First-principles data

Formula	Space group	System	Method	Remark	Result	experimental value
BaCrO4	Pnma	-	r2SCAN	-	formation energy -2.55 eV per atom	formation enthalpy -1428 kJ/mol (298 K)
C16 Zr2Ni	I4/mcm	-	MS2	-	formation energy -0.31 eV per atom	formation enthalpy -93.5 kJ/mol (by direct synthesis calorimetry)
terbium manganese oxide TbMnO3	Pnma	-	PBE+U	-	highest phonon frequency as q → 0 including the nonanalytic term 637 1/cm	-
CsCl-type LaAg	Pm-3m	-	BEEF-vdW	-	B_0 48 GPa	bulk modulus 48.9 GPa (270 K, from measured elastic constants)
ZrGeTe4	Cmc21	-	vdW-DF3-opt2	-	average volume per atom 29.3 Å^3/atom	volume 29.04 Å³/atom (150 K, diffraction)
ZnAl2O4 spinel	Fd-3m	-	HSE06	the highest polar mode's	zone-center transverse-optic mode frequency ω_TO 658 1/cm	-
cubic BaTiO3	Pm-3m	-	r2SCAN0	-	stiffness matrix element C33 341 GPa; stiffness matrix element C44 147 GPa; stiffness matrix element C66 147 GPa	C44 119 GPa (cubic)
cotunnite-type SrH2	Pnma	-	r2SCAN	-	lattice constant a 6.346 Å; unit-cell edge length b 3.844 Å; unit cell dimension c 7.297 Å	a = 6.382, b = 3.874, c = 7.322 Å (powder X-ray diffraction, on the paper's own axes)
rock-salt EuTe	-	-	r2SCAN	-	average volume per atom 35.1 Å^3/atom	volume 35.68 Å³/atom (diffraction)
C15 YAl2	-	-	PBE	-	stiffness matrix element C33 172 GPa; stiffness matrix element C44 56.3 GPa; stiffness matrix element C66 56.3 GPa	-
Pb7O4(BO3)Br3	C2/c	-	HSE06+D3	-	lattice constant a 15.987 Å; unit-cell edge length b 8.866 Å; unit cell dimension c 21.063 Å; beta 97.53 degrees	-
Ca4GdO(BO3)3	Cm	-	r2SCAN+D4	-	site-resolved spin magnetic moment of Gd 6.84 μB	-
LuNi intermetallic	Pnma	-	LDA	-	lattice constant a 6.652 Å; unit-cell edge length b 4.014 Å; unit cell dimension c 5.141 Å	-
wulfenite (PbMoO4)	-	-	revPBE	-	stiffness matrix element C33 72.3 GPa; stiffness matrix element C44 17.8 GPa; stiffness matrix element C66 24.3 GPa	C33 95.2 GPa (single crystal, 293 K), C44 26.4 GPa (single crystal, 293 K), C66 35.4 GPa (single crystal, 293 K)
Mg2Cu intermetallic	Fddd	-	HSE06+D3	-	lattice constant a 5.152 Å; unit-cell edge length b 8.840 Å; unit cell dimension c 17.860 Å	a = 5.284, b = 9.07, c = 18.25 Å (diffraction, on the paper's own axes)
rock-salt TmAs	Fm-3m	-	rVV10	-	average volume per atom 24.1 Å^3/atom	volume 23.28 Å³/atom (diffraction)
2D layered perovskite Cs3Sb2I9	-	-	RPBE	-	formation energy -0.92 eV per atom	-
cesium tin iodide CsSnI3	Pnma	-	rVV10	it relaxed far from the starting structure	lattice constant a 9.053 Å; unit-cell edge length b 12.443 Å; unit cell dimension c 8.226 Å	a = 10.35, b = 4.763, c = 17.684 Å (300 K, diffraction, on the paper's own axes)
NiSO4	Cmcm	-	r2SCAN+rVV10	-	lattice constant a 5.159 Å; unit-cell edge length b 7.797 Å; unit cell dimension c 6.232 Å	a = 5.155, b = 7.842, c = 6.338 Å (diffraction, on the paper's own axes)
normal spinel MgAl2O4	-	-	rev-vdW-DF2	-	B_0 187 GPa	bulk modulus 194 GPa (300 K)
α-quartz GeO2	P3121	-	BLYP	-	formation energy -1.58 eV per atom	formation enthalpy -551 kJ/mol (hexagonal, 298 K)
2H-MoSe2	P6_3/mmc	-	HSE06+D3	-	stiffness matrix element C33 88.5 GPa; stiffness matrix element C44 32.2 GPa; stiffness matrix element C66 86.0 GPa	C33 54.9 GPa (femtosecond pump-probe), C44 18.8 GPa (single crystal, micro-Brillouin light scattering), C66 71 GPa (single crystal, micro-Brillouin light scattering)
NASICON-type RbTi2(PO4)3	-	-	r2SCAN	-	lattice constant a 8.331 Å; unit cell dimension c 23.647 Å	a = 8.29, c = 23.53 Å (295 K, diffraction)
CsInTe2	C2/c	on the r2SCAN+rVV10 structure	LAK	-	calculated electronic band gap 2.13 eV	CsInTe2 (I4/mcm): band gap 2.16 eV
Cs2AgBiCl6 double perovskite	Fm-3m	-	vdW-DF3-opt2	-	formation energy -1.53 eV per atom	-
A15 Nb3Sn	-	-	vdW-DF3-opt2	-	magnetization M 0.00 μ_B/atom	-
ilmenite FeTiO3	R-3	-	HSE06	-	isotropic shear modulus 67.1 GPa; polycrystalline Young's modulus E 180 GPa; orientation-averaged Poisson's ratio 0.339; stiffness matrix element C11 322 GPa; stiffness matrix element C12 169 GPa; stiffness matrix element C13 117 GPa	-
B1 LaSe	-	-	revTPSS	-	formation energy -2.10 eV per atom	formation enthalpy -405 kJ/mol, or -2.099 eV/atom (cubic, 298 K)
MnNi intermetallic	P4/mmm	-	BEEF-vdW, with its ensemble's spread	-	formation energy -0.13 eV per atom	-
pyrite-type MnSe2	-	-	SCAN	-	lattice constant a 6.386 Å	a = 6.43 Å (cubic)
rhombohedral Bi2Te3	R-3m	-	vdW-DF2, Reuss's bound, as under hydrostatic pressure	-	B_0 19 GPa	bulk modulus 32.5 GPa (alpha, rhombohedral tetradymite)
phenakite-type Li2BeF4	-	-	rVV10	-	lattice constant a 13.354 Å; unit cell dimension c 8.934 Å	a = 13.19, c = 8.87 Å (H1_3 type)